Computed values

DFT-HSE06 gives Bi1 Na1 Te2 Zr2 (R-3m, #166) (at 4.5 GPa) a volume per atom of 26 Å³/atom. PET-OMat-S (machine-learned potential) predicts that Al3P2As (P3m1) (at 1 GPa) has a volume per atom of 21 Å³/atom. PET-OMAD-S+D3(BJ) (machine-learned potential) gives Mo3 S2 Se1 Te3 (Cm, #8) (at 6 GPa) a volume per atom of 19 Å³/atom. GAM gives CrB-type ScSi (Cmcm, #63) a volume per atom of 17 Å³/atom. DFT-r2SCAN predicts that Ba1 Cd1 Sn1 (P6_3/mmc, #194) has a volume per atom of 34 Å³/atom. DFT-PBEsol gives BaLaAgS2Se (Cmcm) a volume per atom of 27 Å³/atom. PET-OMAD-S (machine-learned potential) predicts that Au1 Ti2 V1 (Ama2, #40) has a volume per atom of 15 Å³/atom. optB88-vdW predicts that O1 Y4 (Pm-3m, #221) has a volume per atom of 24 Å³/atom. rev-vdW-DF2 predicts that Sr2NBr (R-3m) has a volume per atom of 25 Å³/atom. In experiments on Sr2NBr (R-3m), the volume is 24.37 Å³/atom (diffraction). DFT-PBEsol predicts that Ca2 Cu4 S1 Se3 (Cm, #8) has a volume per atom of 18 Å³/atom. DFT-r2SCAN predicts that Al4 As1 In1 N4 (R3m, #160) has a volume per atom of 13 Å³/atom. DFT-HSE06 gives As2 Ba4 Br1 H1 (R-3m, #166) (biaxial ε_∥ = +3%, (0001) plane) a volume per atom of 36 Å³/atom. DFT (LDA) gives Ga3Al3P2Sb4 (P3m1) (-0.75% uniaxial strain along [11-20]) a volume per atom of 25 Å³/atom. DFT-r2SCAN gives SrLaAu2P2 (P-3m1) a volume per atom of 23 Å³/atom. DFT-PBEsol predicts that F6 Sn1 Ti1 (Fm-3m, #225) has a volume per atom of 19 Å³/atom. HISS gives Mg5 Pd1 Sn1 (P4/mmm, #123) a volume per atom of 21 Å³/atom. DFT-PBEsol gives Ga2 La4 O1 (I4/mmm, #139) a volume per atom of 26 Å³/atom. vdW-DF-cx predicts that Al1 Ga1 P2 (R3m, #160) has a volume per atom of 21 Å³/atom. SevenNet-0 (machine-learned potential) gives Al1 Ga4 P2 Sb3 (R3m, #160) a volume per atom of 26 Å³/atom. MACE-MPA-0 (machine-learned potential) gives Ni2In2Sb (P-3m1) a volume per atom of 19 Å³/atom. HSEsol+SOC predicts that Ni1 Ti2 W1 (Fm-3m, #225) (uniaxial [001] strain of +1.5%) has a volume per atom of 14 Å³/atom. DFT-PBEsol predicts that thortveitite-type Sc2Si2O7 has a volume per atom of 12 Å³/atom. In experiments on Sc2Si2O7 (C2/m), the volume is 11.47 Å³/atom (diffraction). r2SCAN+D3(BJ) predicts that ZrTiSe4 (P2/m) (-1% uniaxial strain along [010]) has a volume per atom of 24 Å³/atom. Measurements on unstrained ZrTiSe4 (P2/m) find a volume of 23.13 Å³/atom (diffraction). DFT-PBEsol gives Ti3ZnIn2 (P4/mmm) a volume per atom of 17 Å³/atom.